First-principles data

| Crystal | Space group | Case | Method | Remark | ω_max(Γ) [cm-1] | experiment |
|---|---|---|---|---|---|---|
| GaAlPSb | Pmm2 | - | DFT (PBEsol) | without LO-TO splitting | 395 | - |
| NiCo7Si8 | R3, rhombohedral | - | PET-OMat-S (machine-learned potential) | without LO-TO splitting | 435 | - |
| SnRbBr3 | Pm-3m, cubic | biaxial ε_∥ = +1%, (111) plane | DFT (PBE) | without LO-TO splitting | 41 | - |
| GaBNP | P-6m2, hexagonal | biaxial ε_∥ = +0.5%, (0001) plane | PBE+D3(BJ) | without LO-TO splitting | 947 | - |
| CaF2-type NiSi2 | - | uniaxial [110] strain of -3% | DFT (PBEsol) | without LO-TO splitting | 357 | - |
| ScAl3B2N6 | Cm | - | PET-MAD-S 1.6 (machine-learned potential) | without LO-TO splitting | 1287 | - |
| In2Ga3P5 | R3m | at 4 GPa | GFN1-xTB (tight binding) | without LO-TO splitting | 409 | - |
| MoZrS4 | P-6m2, hexagonal | biaxial ε_∥ = -2.4%, (0001) plane | PBE+D3(BJ) | without LO-TO splitting | 441 | - |
| CuPt-ordered InGaP2 | R3m | +1% biaxial strain in the (0001) plane | GFN1-xTB (tight binding) | without LO-TO splitting | 338 | unstrained InGaP2 (alloy, F-43m): highest zone-centre phonon 372 cm⁻¹ (infrared transmission) |
| Zn3HgTe4 | P3m1, trigonal | - | Stillinger-Weber (force field) | without LO-TO splitting | 274 | - |
| VTaTi6C4 | Cm, monoclinic | - | SevenNet-0 (machine-learned potential) | without LO-TO splitting | 643 | - |
| O3-ScNaO2 | - | (0001) biaxial strain, ε_∥ = +4.5%, ε_⊥ = 0 | DFT (PBEsol) | without LO-TO splitting | 481 | - |
| gamma-InSe | R3m | - | PET-OMat-S+D3(BJ) (machine-learned potential) | without LO-TO splitting | 221 | highest zone-centre phonon 227 cm⁻¹ (gamma (layered), Raman) |
| NiSi | Pmmn, orthorhombic | - | DFT (PBEsol) | without LO-TO splitting | 416 | NiSi (Pnma): highest zone-centre phonon 398 cm⁻¹ (film, Raman scattering at room temperature) |
| ScAsO4 | I-4, tetragonal | - | MACE-MPA-0 (machine-learned potential) | without LO-TO splitting | 902 | - |
| AlGa3Y4N8 | P-4, tetragonal | - | PET-MAD-S 1.6 (machine-learned potential) | without LO-TO splitting | 715 | - |